{"compound": "Ba3LaSi8", "space_group": "Cmmm", "method": "r2SCAN", "density of states N(E) averaged over approximately EF ± 0.4 eV [states/eV per atom]": 0.509}
{"compound": "Zn3PbS4", "space_group": "P3m1", "method": "PBEsol", "volume [Å3/atom]": 22.1}
{"compound": "SnZnO2", "space_group": "P4mm", "system": "at 1 GPa", "method": "PBE+D3(BJ)", "a [Å]": 3.897, "c-axis length [Å]": 16.23, "calculated density [g/cc]": 5.824, "mean NN distance [Å]": 2.101, "shortest Zn–X distance (X in the first shell) [Å]": 1.991, "maximum distance from Zn to its first-shell neighbors [Å]": 2.028}
{"compound": "CoFe2Mn", "space_group": "Imm2", "method": "optB88-vdW", "net spin moment [μB/atom]": 2.00}
{"compound": "wurtzite gallium nitride", "system": "biaxial ε∥ = -0.75%, (0001) plane", "method": "PBEsol", "remark": "without LO-TO splitting", "highest phonon wavenumber at q = 0 (without LO–TO splitting) [cm-1]": 684, "observed": "unstrained GaN (P63mc): highest zone-centre phonon 692 cm⁻¹ (300 K, inelastic x-ray scattering)"}
{"compound": "NiCoC4", "space_group": "R-3m", "method": "PBEsol", "a [Å]": 3.318, "c-axis length [Å]": 14.68, "calculated density [g/cc]": 5.899, "mean NN distance [Å]": 1.964}
{"compound": "ZrNiCu", "space_group": "P-62m", "system": "-1.5% uniaxial strain along [1-100]", "method": "PBE", "volume [Å3/atom]": 15.1}
{"compound": "yttrium sesquichloride", "space_group": "C2/m", "system": "biaxial ε∥ = +2.4%, (001) plane", "method": "PBE", "energy relative to the unstrained structure [meV/atom]": 2.567, "average in-plane normal stress (+ tensile, − compressive) [GPa]": 0.965}
{"compound": "MnPd2Sb", "space_group": "P4/mmm", "system": "spins alternating (110) planes", "method": "AM05", "net spin moment [μB/atom]": 0.00, "observed": "MnPd2Sb (L2_1 Heusler, Fm-3m): saturation moment per atom 1.1 μB"}
{"compound": "YbZnS2", "space_group": "R-3m", "system": "at 8 GPa", "method": "PET-OMat-S (machine-learned potential)", "remark": "doubtful: it relaxed to a cell whose proportions differ from the given one's by over 8%", "volume [Å3/atom]": 17.4}
{"compound": "Zr3Si3N8", "space_group": "P-6", "method": "PBEsol", "remark": "doubtful: it includes the strain energy of another functional's geometry", "formation enthalpy [eV atom⁻¹]": -1.20}
{"compound": "TaBaO3", "space_group": "Pm-3m", "method": "optB88-vdW", "formation enthalpy [eV atom⁻¹]": -3.40}
{"compound": "V2Pb3O7", "space_group": "I4/mmm", "method": "LAK", "theoretical E_gap [eV]": 0.00}
{"compound": "bismuth selenide", "system": "2D sheet", "method": "HSE06", "EA [eV]": 5.00}
{"compound": "MoSSe", "space_group": "P-6m2", "system": "+1.2% biaxial strain in the (0001) plane", "method": "PET-OMAD-S+D3(BJ) (machine-learned potential)", "volume [Å3/atom]": 17.7}
{"compound": "MnRb2Se2", "space_group": "Ibam", "method": "PBE", "volume [Å3/atom]": 34.3, "observed": "volume 33.13 Å³/atom (diffraction)"}
{"compound": "WMo2C3", "space_group": "P-6m2", "system": "-2% uniaxial strain along [1-100]", "method": "PET-MAD-S 1.6 (machine-learned potential)", "energy relative to the unstrained structure [meV/atom]": 5.975, "tension-positive uniaxial stress [GPa]": -9.078}
{"compound": "MoWS2Te2", "space_group": "P-6m2", "method": "PBE+D3(BJ)", "elastic stiffness c44 [GPa]": 26.66, "Voigt-Reuss-Hill Poisson ratio ν_VRH": 0.207}
{"compound": "antifluorite rubidium sulfide", "space_group": "Fm-3m", "system": "P = 3 GPa", "method": "GW (G₀W₀@LDA)", "theoretical smallest direct gap [eV]": 4.305}
{"compound": "GaAlBa", "space_group": "P-6m2", "method": "rSCAN", "density of states N(E) averaged over approximately EF ± 0.2 eV [states/eV per atom]": 0.600, "mean Fermi speed [10⁵ m/s]": 3.402}
{"compound": "CrWN2", "space_group": "Pmm2", "method": "PBEsol", "maximum distance from N to its first-shell neighbors [Å]": 2.130}
{"compound": "In4Se3S", "space_group": "P3m1", "method": "optB88-vdW", "theoretical smallest direct gap [eV]": 0.160}
{"compound": "cubic perovskite barium ruthenate", "method": "PBE", "remark": "doubtful", "net spin moment [μB/atom]": 0.29, "observed": "saturation moment per atom 0.16 μB (3C cubic perovskite)"}
{"compound": "SnHfO4", "space_group": "P-421m", "system": "+1.5% uniaxial strain along [110]", "method": "SevenNet-0 (machine-learned potential)", "energy relative to the unstrained structure [meV/atom]": 2.700, "tension-positive uniaxial stress [GPa]": 4.491}